Simulation summary

crystal & space group & case & functional & result & expt. \\
\hline
sudovikovite (PtSe$_2$) & - & - & r²SCAN+rVV10 & volume per atom 21.2 Å3/atom & volume 20.18 Å³/atom (diffraction) \\
Hf$_4$Mo$_9$Re$_3$Y$_2$ & P$\bar{3}$m1 & (0001) facet, another cut & PBE & E$_{surf}$ 2.09 J m-2 & - \\
GeMgSr & Pnma & - & r2SCAN & E$_{form}$ -0.63 eV/atom & - \\
recoiling indium atom in +0.7%-strained InAs & - & - & PBEsol with the dimer method & barrier height for the return path 0.435 eV & - \\
LuSbZr & I4/mmm & - & r²SCAN+rVV10 & magnetic moment 0.00 μ_B/atom & - \\
Sr3O(OH)4 & R-3m & - & vdW-DF-cx & E$_{form}$ -2.04 eV/atom & - \\
P in Si(001) in the presence of Sb (Δμ = −0.28 eV) & - & - & VASP (PBE) & γ 0.588 J m-2; chemical potential for surface clearing -0.906 eV; distance to the nearest phase transition 0.62 eV & - \\
TiN: the TiN(001) surface with 1 C, 1 O and 2 H added, and 1 Ti removed, structure 714c7c & - & - & our DFT code (PBEsol) & E − E$_{start}$ -1.46 eV & - \\
CsRh$_2$Si$_2$ & I4/mmm & - & PBE & volume per atom 24.7 Å3/atom & - \\
LaCu2P2 & I4/mmm & - & PBEsol & computed VBM–CBM gap 0.00 eV & - \\
CsCl-type GaRh & - & (210) facet & r2SCAN & E$_{surf}$ 1.52 J m-2 & - \\
PaIr & Cmcm & - & r2SCAN & magnetic moment 0.00 μ_B/atom & - \\
AlBa$_2$O$_7$ScSi & P2$_1$/m & - & r2SCAN & computed direct gap E$_g$^dir 4.88 eV & - \\
Ni$_2$Pd$_4$Pt$_3$V & P2/m & - & r2SCAN & E$_{form}$ -0.18 eV/atom & - \\
CLiS$_2$Ta$_2$ & P$\bar{3}$m1 & - & r2SCAN & E$_{form}$ -1.17 eV/atom & - \\
LaRh3B2 & P6/mmm & compare: mixture & RPBE against the same mixture & RPBE energy relative to the mixture of competing phases 21 meV per atom & - \\
P$_2$Re & Pnnm & (101) facet & r2SCAN & E$_{surf}$ 1.29 J m-2 & - \\
N$_2$NbY & P6$_3$/mmc & - & PBE & E$_{form}$ -1.44 eV/atom & - \\
AuGeK & P6$_3$/mmc & (11$\bar{2}$0) facet & PBE & E$_{surf}$ 0.33 J m-2 & - \\
cation-first Ga$_3$InP$_4$/GaAs interface with GaAs under −0.25% strain & - & - & PBEsol & barrier strain magnitude 1.76 % & - \\
Bi$_2$Ca$_2$ORa$_2$ & Imm2 & - & r²SCAN+rVV10 & ρ 6.70 g/cc; formation energy with respect to competing phases 162 meV per atom; E$_{coh}$ per atom 3.80 eV/atom & - \\
MgI2 & P-3m1 & - & r²SCAN+rVV10 & computed band gap E$_g$ of an isolated single layer 1.58 eV & - \\
Mn$_2$ReRh$_3$ & P4/mmm & - & r2SCAN & magnetic moment 0.00 μ_B/atom & - \\
VN on 2.1 nm HfO2 and 0.7 nm SiO2, cap plane with 1 Sc and 2 Zr, oxygen plane with 3 vacant, contact plane with 4 vacant & - & - & our DFT code (PBE) & threshold voltage 0.481 V; common logarithm of the gate leakage current per unit area -6.26 A/cm²; channel sheet charge density 2.93 10¹²/cm²; effective WF 4.69 eV; work of separation W$_{sep}$ 6.81 J m-2 & - \\